Q: What does r²SCAN give for TaZrSiGe (Pmm2, no. 25)?
A: The volume is 17.4 Å³ per atom.

Task: estimate the GGA-PBEsol result for InAu3 (Fm-3m).
Answer: formation energy -0.10 eV per atom

Task: estimate the SevenNet-0 (machine-learned potential) result for Ag3Cu3Sn2 (Amm2) (remark: without LO-TO splitting).
Answer: highest zone-center phonon 172 cm⁻¹

Q: What does LDA give for ZrRbCsCl6 (F-43m, no. 216)?
A: The formation energy is -2.27 eV per atom.

Task: estimate the GGA-PBE result for Al2PAs (R3m, no. 160) (uniaxial [0001] strain of -1.5%) (remark: without LO-TO splitting).
Answer: highest zone-center phonon 418 cm⁻¹

Task: estimate the rev-vdW-DF2 result for W2NbTaSe8 (Pmm2, no. 25) ((010) biaxial strain, ε = -0.8%).
Answer: volume 21.0 Å³ per atom

Q: What does GGA-PBE give for Al3GaO6 (R3)?
A: The formation energy is -2.68 eV per atom.

Task: estimate the GGA-PBE result for WTaS3Se (P3m1, no. 156).
Answer: density of states within about 0.2 eV of the Fermi level 0.406 states/eV per atom

Q: What does GGA-PBEsol give for Mo4ZrRuN6 (P3m1, no. 156) (uniaxial [1-100] strain of -1%)?
A: The density of states within about 0.4 eV of the Fermi level is 0.547 states/eV per atom.

Experimentally, unstrained CeO2 (Fm-3m) has a volume of 13.19 Å³/atom (295 K, diffraction).
Q: What does GGA-PBEsol give for ceria (CeO2) (Fm-3m) (+1.5% biaxial strain in the (111) plane)?
A: The volume is 13.3 Å³ per atom.

Task: estimate the PET-OMat-S+D3(BJ) (machine-learned potential) result for AlB3N3P (Pmm2, no. 25) (remark: without LO-TO splitting).
Answer: highest zone-center phonon 1273 cm⁻¹

In experiments on AlSb (F-43m), the band gap is 1.58 eV (indirect).
Task: estimate the HSE06@PBE result for wurtzite aluminum antimonide.
Answer: theoretical band gap 1.51 eV

Q: What does GGA-PBEsol give for Al4PAs2Sb (Cm, no. 8)?
A: The density is 3.602 g/cm³, the mean distance to the nearest neighbour is 2.437 Å, the lattice constant a is 13.46 Å, the lattice constant b is 4.061 Å, the lattice constant c is 7.031 Å and the β of the conventional cell is 100.0 °.

Q: What does PET-MAD-S 1.6 (machine-learned potential) give for InGa2Sb3As2P4 (P1)?
A: The volume is 24.8 Å³ per atom.

Measurements on SnO2 (P42/mnm) find a formation enthalpy of -137.8 kcal/mol, or -1.992 eV/atom (crystalline oxide).
Q: What does rev-vdW-DF2 give for cubic fluorite tin dioxide?
A: The formation energy is -1.67 eV per atom.

Q: What does LDA give for ZnMgSe2 (P63mc, no. 186)?
A: The theoretical smallest direct gap is 1.474 eV.

Q: What does GGA-PBEsol give for AuCsBr2Cl (Cm, no. 8) ([100], [010] shear strain component = +1.12%)?
A: The mean distance to the nearest neighbour is 2.689 Å, the shortest distance from Cs to its first shell of neighbours is 3.759 Å and the longest distance from Cs to its first shell of neighbours is 3.890 Å.

Task: estimate the GGA-PBE result for lanthanum tantalate (P-4m2, no. 115).
Answer: formation energy -2.87 eV per atom

Task: estimate the PBE+D3(BJ) result for AgGaSeTe (P-6m2).
Answer: volume 27.8 Å³ per atom

Task: estimate the HSE06@PBE result for α-NaH2N (Fddd, no. 70) (uniaxial [001] strain of +3%).
Answer: theoretical band gap 3.29 eV

Q: What does r2SCAN+rVV10 give for W3GeO8 (Pmmm) (remark: doubtful: it includes the strain energy of another functional's geometry)?
A: The formation energy is -1.95 eV per atom.

Experimentally, unstrained Fe (α bcc, Im-3m) has a density of 7.9 g/cm³.
Task: estimate the GGA-PBE result for ε-iron ((10-10) biaxial strain, ε = +0.75%) (remark: doubtful).
Answer: lattice constant c 3.914 Å, density 9.025 g/cm³, mean distance to the nearest neighbour 2.417 Å, shortest distance from Fe to its first shell of neighbours 2.417 Å, longest distance from Fe to its first shell of neighbours 2.477 Å and strain normal to the (10-10) plane -0.439 %

Task: estimate the MACE-MPA-0 (machine-learned potential) result for Fe6LiGe3Si (R3m, no. 160).
Answer: lowest optical phonon at the zone centre (negative if imaginary) 78.96 cm⁻¹

Q: What does r²SCAN give for Al3In3N5P (P3m1, no. 156) (in the unit cell of Ga3Al3N5P)?
A: The mean distance to the nearest neighbour is 1.909 Å and the mean distance from the In site to its first shell of neighbours is 2.035 Å.

Q: What does PBE+D3(BJ) give for WNbSSe3 (P3m1, no. 156) ((0001) biaxial strain, ε = +1%)?
A: The strain normal to the (0001) plane is -0.311 %.

Task: estimate the GGA-PBE result for Pd3Nb2Se8 (Pbam) (at 3 GPa) (remark: doubtful).
Answer: hole mass (harmonic mean over directions) 0.596 m_e

Q: What does GGA-PBE give for TiNbSi2 (Cmmm, no. 65) (remark: doubtful)?
A: The mean Fermi velocity is 4.080 10⁵ m/s.

Task: estimate the GGA-PBE result for MnCuAlSn (P4mm) (+2.4% biaxial strain in the (001) plane).
Answer: theoretical band gap 0.00 eV

Task: estimate the PBE0@PBE result for MgPbZnS3 (Imm2) (at 2 GPa).
Answer: theoretical smallest direct gap 2.909 eV

Q: What does SevenNet-l3i5+D3(BJ) (machine-learned potential) give for ZrTiI8 (C2) (-0.5% biaxial strain in the (100) plane)?
A: The volume is 37.2 Å³ per atom.

Task: estimate the r²SCAN result for Ti2PbBaO6 (Fm-3m, no. 225).
Answer: volume 12.5 Å³ per atom

Task: estimate the GGA-PBEsol result for Ag2AuPd (Pmm2, no. 25) (ε_biax = -3% in the (001) plane, all other strains zero) (remark: doubtful: the k-mesh, or the interpolation on it, may be too coarse).
Answer: density of states within about 0.2 eV of the Fermi level 0.290 states/eV per atom and mean Fermi velocity 9.580 10⁵ m/s